Computed values

[BEEF-vdW] PdPt2NiSiGe in P3m1, No. 156, 4 + 4 superlattice (remark: doubtful: it includes the strain energy of another functional's geometry): formation energy per atom = -0.42 eV atom⁻¹
[PBEsol] wurtzite GaN in P63mc: polycrystalline shear modulus in the Voigt-Reuss-Hill approximation = 108.2 GPa, Young's modulus (Voigt–Reuss–Hill average) = 272.4 GPa, second-order elastic constant C11 = 346.1 GPa, second-order elastic constant C12 = 127.3 GPa, second-order elastic constant C13 = 91.66 GPa, second-order elastic constant C33 = 383.1 GPa; vs measured: shear modulus 121 GPa (hexagonal, Voigt average of measured single-crystal stiffnesses), Young's modulus 320 GPa, C11 390 GPa (wurtzite, single crystal, bulk), C12 145 GPa (single crystal, 300 K), C13 106 GPa (wurtzite), C33 398 GPa (single crystal, 300 K)
[HSE06] ordered Zr0.5Ti0.5O2 in Pmn21, No. 31, 2 + 2 superlattice: V/N = 12.9 Å^3/atom
[BLYP] Hf2Ti2In in Pmmm, No. 47, 1 + 1 superlattice (remark: doubtful: it includes the strain energy of another functional's geometry): formation energy per atom = 0.02 eV atom⁻¹
[rSCAN] Ta3Al in Cmcm, No. 63: density of states within about 0.4 eV of the Fermi energy = 0.534 states/eV per atom
[HISS] CsAlBiH in P3m1, No. 156: theoretical band gap = 1.50 eV
[TM] CaMgSbH in P-6m2, No. 187: formation energy per atom = -0.60 eV atom⁻¹
[r2SCAN] ordered In0.5Ga0.5P in P-421m, No. 113, 2 + 2 superlattice: directionally averaged hole effective mass (harmonic mean) = 0.292 m₀